First-principles data

Sc2Co3Sn2 in Cm | DFT-HSE06 | density of states within about 0.4 eV of the Fermi level: 0.432 states/eV per atom
LaGeI in P-3m1, neutral O_i, 24-atom simulation cell, with respect to the elemental phases | DFT (LDA) (remark: doubtful: it includes the strain energy of another functional's geometry) | formation energy: -4.15 eV
WMoCrC3 in P3m1, (11-20) surface, 8.5 Å film | DFT-HSE06 | density of states within about 0.2 eV of the Fermi level: 0.285 states/eV per atom
Sn5Ge5Si2 in Cm | optB88-vdW | density of states within about 0.4 eV of the Fermi level: 0.083 states/eV per atom
Ga2SbAs in Cm | SCAN+rVV10 (remark: doubtful: it includes the strain energy of another functional's geometry) | energy of mixing from GaAs and GaSb in the P63mc structure: 33.96 meV/atom
(110)-oriented BeH2 surface in I-42d, slab thickness = 13.9 Å | DFT-HSE06 | distance between the film's outermost nuclei: 13.50 Å | shortest distance between two atoms: 1.345 Å
Y4ZnSe3 in I4/mmm, S_Se (site 1 of 2), 1 out of 12 | DFT-r2SCAN | density of states within about 0.4 eV of the Fermi level: 0.439 states/eV per atom
VNi3Se4 in P-43m, Pt_Ni, 1 out of 12 | DFT (LDA) | density of states within about 0.4 eV of the Fermi level: 0.840 states/eV per atom
BaSb2 in I4_1/amd | SOGGA | volume: 31.1 Å³/atom [lab value: BaSb2 (P21/m): volume 35.13 Å³/atom (diffraction)]
Cs2Cd2SPo2 in C2/m, neutral V_Cd, 28-atom supercell | DFT-PBEsol (remark: doubtful: the moment doesn't fit the electron count, so bands are partly filled on this k-mesh) | theoretical widest gap near the Fermi level: 0.772 eV | theoretical gap between filled and empty levels: 0.000 eV
Al2B4AsP3Sb2 in Cm | DFT-HSE06 | transverse speed of sound in a polycrystal: 4.423 km/s | elastic Debye temperature: 565.4 K
(110)-oriented Hf2FeCu surface in P4/mmm, slab thickness = 6.6 Å | HSE12 (remark: doubtful: it includes the strain energy of another functional's geometry) | surface energy: 1.89 J/m2
(100)-oriented CdHgZnS3 surface in P2_1, slab thickness = 6.0 Å | DFT-PBEsol | ionization potential: 5.84 eV
(100)-oriented CaPdAgSi2 surface in I-4m2, slab thickness = 10.5 Å | rMS-RPBEl | work function: 3.92 eV
ZrNbSe2Te2 in P2/m, neutral V_Se, 24-atom simulation cell, with respect to the elemental phases | SOGGA (remark: doubtful: it includes the strain energy of another functional's geometry) | formation energy: 1.96 eV
(110)-oriented cubic BaF2 surface, slab thickness = 6.5 Å | DFT-r2SCAN | surface energy: 0.52 J/m2 [lab value: BaF2 (Fm-3m): surface energy 0.28 J/m² (experimental)]
Hf3TiS7Se in Cm, neutral V_S (site 6 of 7), 36-atom supercell | PBEsol+DMFT | largest lasting moment of a d shell in the paramagnet: 0.630 μB | largest instantaneous moment of a d shell: 1.513 μB
Y5Ru4Ga in P4/mmm | PET-OMAD-S (machine-learned potential) | elastic constant C44: 35.06 GPa | Poisson's ratio (Hill average): 0.318 | longitudinal speed of sound in a polycrystal: 4.411 km/s | transverse speed of sound in a polycrystal: 2.281 km/s | elastic Debye temperature: 282.1 K
(010)-oriented Ta2Mo2C3 surface in C2/m, slab thickness = 4.6 Å | DFT-HSE06 | theoretical band gap: 0.00 eV
(100)-oriented Sc2O surface in I4_1/amd, slab thickness = 10.9 Å | r2SCAN+D3(BJ)-ATM | density of states within about 0.2 eV of the Fermi level: 0.710 states/eV per atom
CaLaPt4Sn2 in P-6m2, neutral Ca_i, 32-atom supercell | DFT-HSE06 | density of states within about 0.4 eV of the Fermi level: 0.348 states/eV per atom
(11-20)-oriented TiAuAl surface in P6_3/mmc, slab thickness = 4.4 Å | DFT-PBEsol | work function: 4.77 eV
ZrRh3Ge2 in P6_3/mmc, neutral Ge_Rh (11-fold site), 36-atom supercell | DFT-r2SCAN | mean outward shift of the defect site's first shell of neighbours: 0.014 Å | largest shift of a host atom: 0.152 Å
Cd5S3Se2 in Imm2, (010) surface, 10.5 Å film | DFT-r2SCAN | ionization potential: 6.08 eV
Nb2Pt9Au in P4/mmm, neutral H_i, 24-atom supercell | DFT-r2SCAN | density of states within about 0.4 eV of the Fermi level: 0.396 states/eV per atom
CaGeO3 in C2/c | MS0 | theoretical smallest direct gap: 3.796 eV
chalcopyrite-type CuPN2, Ru_Cu, with 10% ruthenium | DFT-HSE06 | theoretical gap between filled and empty levels: 1.184 eV | net spin moment of the cell: 1 μB | largest spin moment on one atom: 0.737 μB
(11-20)-oriented Zr4CSb2As surface in P-3m1, slab thickness = 7.2 Å | DFT-r2SCAN | surface energy: 1.41 J/m2
La4NP2Bi in Cmcm, neutral V_P, 32-atom simulation cell, with respect to the elemental phases | DFT-PBEsol (remark: doubtful: it relaxed to a cell whose proportions differ from the given one's by over 8%) | formation energy: 3.49 eV
KScTl2I6 in R3, neutral Cu_i, 30-atom supercell | DFT-r2SCAN | largest shift of a host atom: 2.158 Å
Gd2CuO4 in I4/mmm | PBEsol+SOC | magnetic moment: 1.99 μB/atom
TiSn2S6 in P-31m, sheet, number of layers: 2 | rev-vdW-DF2 | ionization potential: 6.89 eV